[HISS] NbMo4Pt2Cu (P-4m2): V/N = 15.0 Å³ per atom
[r2SCAN] Cu2SiS2Te (#44): V/N = 20.1 Å³ per atom
[PBEsol] beta-FeB: V/N = 7.7 Å³ per atom; vs lab value: volume 8.23 Å³/atom (300 K, diffraction)
[SevenNet-l3i5 (machine-learned potential)] PdIn (Pm-3m), +1.6% uniaxial strain along [110]: V/N = 18.1 Å³ per atom
[OFR2] RhPt2Zn (Cmmm), -3% biaxial strain in the (001) plane: V/N = 13.8 Å³ per atom
[r2SCAN] Mg2Er (#141): V/N = 25.9 Å³ per atom; vs lab value: Mg2Er (P63/mmc): volume 25.20 Å³/atom (diffraction)
[PBEsol] VAu (#51): V/N = 14.8 Å³ per atom
[LDA] Ir4Cu (#87): V/N = 13.4 Å³ per atom
[r2SCAN+SOC] NiAlGe (#216), under uniaxial strain of +0.8% in the [110] direction: V/N = 14.6 Å³ per atom
[r2SCAN+D3(BJ)] BeCd3O4 (#121): V/N = 13.0 Å³ per atom
[MACE-MPA-0 (machine-learned potential)] Rb2WOCl5 (I4mm): V/N = 30.0 Å³ per atom
[vdW-DF-cx] BaPbO3 (Imma): V/N = 15.9 Å³ per atom; vs lab value: volume 15.44 Å³/atom (diffraction)
[r2SCAN] Cu5InSb (#123): V/N = 15.5 Å³ per atom
[HSE06] PtB (P4/nmm): V/N = 11.4 Å³ per atom; vs lab value: PtB (P63/mmc): volume 9.91 Å³/atom (diffraction)
[LDA] BaCaAu2P2 (P-3m1): V/N = 21.8 Å³ per atom
[r2SCAN] GeSi2 (#164), 1 GPa: V/N = 20.7 Å³ per atom
[HISS] Ba2AgAuSb2 (#7), under uniaxial strain of +0.5% in the [100] direction: V/N = 31.7 Å³ per atom
[PBEsol] CuHg2InSe4 (#82), (001) biaxial strain, ε = -0.5%: V/N = 26.3 Å³ per atom
[PBEsol] Ga3Bi3TeSe5 (#8): V/N = 25.8 Å³ per atom
[LDA] ZrMoSi (#189): V/N = 16.2 Å³ per atom
[PET-MAD-S 1.6 (machine-learned potential)] Pb4CdTe2Se3 (#8): V/N = 31.1 Å³ per atom
[PET-OMat-S (machine-learned potential)] CsAg2RhF6 (#148), under uniaxial strain of -0.8% in the [11-20] direction: V/N = 18.5 Å³ per atom
[PBEsol] AcLu3O6 (#8): V/N = 13.9 Å³ per atom
[PET-OMat-S (machine-learned potential)] Sc2FePd (#123): V/N = 16.6 Å³ per atom